DFT results

[LDA+SOC] ordered Ga₀.₅Al₀.₅P (No. 115), (001) biaxial strain, ε = +1%: mean electron mass = 0.28 electron masses
[PBE0@PBE] defect chalcopyrite CdIn2Se4 (I-4): calculated smallest direct gap = 2.344 eV [experiment: smallest direct gap = 1.49 eV (β, absorption edge)]
[DFT (PBEsol)] MgKH₃ (No. 221): shear modulus (Hill average) = 33.76 GPa, Young's modulus (Hill average) = 77.71 GPa, elastic constant C11 = 73.18 GPa, elastic constant C12 = 19.07 GPa, elastic constant C44 = 39.15 GPa
[DFT (PBEsol)] CdSe (P63/mmc) (remark: without LO-TO splitting): top optical phonon = 157 cm⁻¹
[DFT (PBEsol)] AlIn₂N₃ (No. 164): mean electron mass = 0.14 electron masses
[r2SCAN meta-GGA] TiWC₂ (No. 115), with the lattice vectors of WSiC₂: resistivity times mean free path, ρλ (in the basal plane) = 8.567 10⁻¹⁶ Ω m², resistivity times mean free path, ρλ (along c) = 18.27 10⁻¹⁶ Ω m²
[PET-OMAD-S (machine-learned potential)] MoP (No. 109): elastic constant C44 = 85.62 GPa, Poisson's ratio (Hill average) = 0.320, longitudinal speed of sound in a polycrystal = 6.760 km/s, transverse speed of sound in a polycrystal = 3.475 km/s, elastic Debye temperature = 479.0 K [experiment: MoP (hexagonal WC-type, P-6m2): Debye temperature = 573 K (single crystal, calorimetric, specific heat)]
[PBEsol on HSE06 bands + SOC] rhombohedral Al₄C₃ (No. 166): electron mobility at 300 K (mean over directions) = 248.7 cm²/(V s), electron mobility at 300 K (in the basal plane) = 309.3 cm²/(V s), electron mobility at 300 K (along c) = 127.5 cm²/(V s), electron mobility at 300 K (in the strained plane, on average) = 309.3 cm²/(V s), electron mobility at 300 K (normal to the strained plane) = 127.5 cm²/(V s), hole mobility at 300 K (mean over directions) = 22.49 cm²/(V s)
[DFT-LDA] MgCNi3 (Pm-3m), -1% biaxial strain in the (001) plane: density of states within about 0.2 eV of the Fermi level = 0.861 states/eV per atom
[MEAM (force field)] Mo, sheared by +4.5% between the [110] and [001] axes: energy relative to the unstrained cell = 11.36 meV/atom, shear stress = 5.195 GPa
[LDA (VWN)] antifluorite Na2S (Fm-3m), at 8 GPa (remark: doubtful): hole mass (harmonic mean over directions) = 0.919 m_e
[MACE-MPA-0+D3(BJ) (machine-learned potential)] MgSiO₃ (No. 167): volume = 10.6 Å³ per atom [experiment: MgSiO3 (Pbca): volume = 10.39 Å³/atom (diffraction)]
[DFT (PBEsol)] CdSnSSe (R3m): volume = 23.1 Å³ per atom
[DFT (PBEsol)] rock-salt CsCl: bulk modulus = 15 GPa [experiment: CsCl (CsCl structure, Pm-3m): bulk modulus = 18 GPa (298 K, adiabatic)]
[r2SCAN meta-GGA] antiperovskite InTi₃C (No. 221), with the lattice vectors of Ti₃AlC: density of states within about 0.2 eV of the Fermi level = 0.596 states/eV per atom
[DFT (PBEsol)] TiSiC₂ (No. 160): lowest optical phonon at the zone centre (negative if imaginary) = 164.2 cm⁻¹
[MACE-MPA-0 (machine-learned potential)] SnAl₂ (No. 225): lowest optical phonon at the zone centre (negative if imaginary) = 164.1 cm⁻¹
[r2SCAN meta-GGA] NaCl-type CaTe: calculated band gap = 1.98 eV [experiment: optical gap = 4.1 eV]
[PET-OMat-S+D3(BJ) (machine-learned potential)] TiPdGe (F-43m): longitudinal speed of sound in a polycrystal = 5.551 km/s, transverse speed of sound in a polycrystal = 2.739 km/s, elastic Debye temperature = 355.7 K
[GW (G₀W₀@PBEsol)] w-BN (No. 186), sheared by +2.25% between the [11-20] and [0001] axes: calculated smallest direct gap = 10.23 eV [experiment: BN (hexagonal (h-BN), P63/mmc): smallest direct gap = 6.45 eV (film, doped, 300 K, photocurrent excitation spectroscopy)]
[DFT (PBEsol)] L12 TiPd3 (Pm-3m), +1.6% uniaxial strain along [001], other dimensions held: resistivity from phonons at 300 K (in the basal plane) = 13.18 μΩ cm, resistivity from phonons at 300 K (along c) = 12.11 μΩ cm, electron-phonon coupling constant λ = 0.071, electrons' mean free path at 300 K = 40.98 nm
[DFT-LDA] Si₂N₂O (No. 36): hole mass (harmonic mean over directions) = 2.385 m_e
[DFT (PBEsol)] PtLi (No. 187): lattice constant a = 2.717 Å, lattice constant c = 4.212 Å, density = 12.46 g/cm³, mean distance to the nearest neighbour = 2.626 Å [experiment: a = 2.728, c = 4.226 Å (diffraction)]
[r2SCAN meta-GGA] Na₂Te (No. 225): volume = 32.0 Å³ per atom [experiment: volume = 32.60 Å³/atom (diffraction)]